Simulation summary

At the MACE-MPA-0 (machine-learned potential) level, the tin titanium selenide SnTiSe₄ in I4̄ shows a cell volume per atom of 34.0 Å3/atom.
At the r2SCAN level, the gallium aluminum nitride GaAlN₂ in Cm shows an a of 11.54 angstrom, a cell length b of 3.144 angstrom, a unit cell dimension c of 7.453 angstrom, a mass density of 4.755 g/cm^3, an average nearest-neighbor distance of 1.902 angstrom and a conventional unit cell angle β of 104.9 °.
At the LDA level, MnTe in Fm-3m (at 3 GPa) shows a cell volume per atom of 19.7 Å3/atom. Experiment gives MnTe (P63/mmc) at ambient pressure a volume of 26.62 Å³/atom (diffraction).
At the r2SCAN level, VPO₅ (vanadyl phosphate) in C2/c shows an effective mass of electrons of 0.99 mₑ.
According to MACE-MPA-0 (machine-learned potential), the Ti-Ag compound Ti₃Ag in Pm3̄m has a bulk modulus B of 111 GPa.
According to revPBE, the titanium oxide Ti₄O₅ in I4/m (pressurized to 6 GPa) has a density of states within about 0.2 eV of the Fermi energy of 0.430 states/eV per atom.
At the LDA level, Zr₂CN in P4/mmm (remark: doubtful: it includes the strain energy of another functional's geometry) shows an energy relative to the R3̄m ordering of -4.598 meV atom⁻¹.
According to r2SCAN+D3(BJ), the lead calcium oxide PbCaO₂ in P6̄m2 has a harmonic mean of the directional hole effective masses of 0.837 mₑ.
According to PBE, the barium hafnium titanium oxide Ba₃HfTi₂O₉ in Pmm2 (uniaxially strained by +1.6% along [010]) has a theoretical minimum vertical band gap of 2.484 eV.
According to PBEsol, the indium gallium aluminum oxide In₂GaAlO₆ in P6̄m2 has a bulk modulus B of 192 GPa.
At the r2SCAN level, a 2D form of VSe₂ (vanadium diselenide) (with the lattice vectors of NbSe₂) (remark: doubtful) shows a density of states within about 0.2 eV of the Fermi energy of 0.479 states/eV per atom and a degree of spin polarisation around EF of 82.65 %.
At the HSE06@PBE level, the indium gallium arsenide InGa₅As₆ in Pmm2 (strained +4.5% in shear between [001] and [100]) shows a theoretical energy band gap of 0.61 eV.
At the PBE level, a 2D form of niobium molybdenum sulfide NbMoS₄ shows a work function of 5.89 eV.
According to PBE, LiMnO2 in P2/c (+3% shear strain between [001] and [010]) has a net magnetic moment μ of 0.00 Bohr magnetons per atom.
At the LDA level, ZrTe (zirconium monotelluride) in Fm3̄m (remark: doubtful) shows a ⟨vF⟩ of 6.007 10⁵ m/s.
According to PBE, GeTiO3 in Pm-3m has an effective mass of electrons of 0.28 mₑ.
According to PBE+U, ZnFeGaO4 in Imma has an a of 6.007 angstrom, a cell length b of 6.009 angstrom and a unit cell dimension c of 8.520 angstrom.
At the MACE-MPA-0 (machine-learned potential) level, a 2D form of CoMoS₂Se₂ (uniaxial strain εyy = -1.5%, y in-plane and ⊥ shortest lattice vector) shows an E_strain of 2.168 meV atom⁻¹ and a uniaxial stress as force per unit width (positive for tension) of -1.475 N/m.
At the HSE06@PBE level, a 2D form of YInS₂Cl₂ shows a theoretical energy band gap of 3.99 eV.
At the r2SCAN level, HfSi₂O₆ in C2 (with the lattice vectors of GeSi₂O₆) shows an effective mass of electrons of 0.52 mₑ.
At the MACE-MPA-0 (machine-learned potential) level, Sc2InAlO6 in R3 (-1% biaxial strain in the (0001) plane) shows an E_strain of 2.676 meV atom⁻¹ and a mean in-plane normal stress in the tension-positive convention of -3.775 GPa.
According to PBE+D3(BJ), LaTe₃ (lanthanum tritelluride) in Cmcm has an a of 4.382 angstrom, a cell length b of 26.01 angstrom, a unit cell dimension c of 4.371 angstrom, a mass density of 6.957 g/cm^3, an average nearest-neighbor distance of 3.162 angstrom and a minimum first-shell coordination distance d_min of Te of 3.094 angstrom. When it is measured, a = 4.405, c = 4.42 Å (on the paper's own axes) and the density is 6.88 g/cm³ (orthorhombic (pseudotetragonal)).
According to PBE+D3(BJ), Mo₂Re₂S₅Se₃ in Pm (uniaxially strained by +0.8% along [010]) has an a of 5.514 angstrom, a cell length b of 3.177 angstrom, a unit cell dimension c of 12.30 angstrom, a mass density of 7.411 g/cm^3, an average nearest-neighbor distance of 2.423 angstrom and a minimum first-shell coordination distance d_min of Mo of 2.386 angstrom.
According to rev-vdW-DF2, AlB₂N₃ in P3m1 (pressurized to 4 GPa) has a density of states within about 0.4 eV of the Fermi energy of 0.282 states/eV per atom.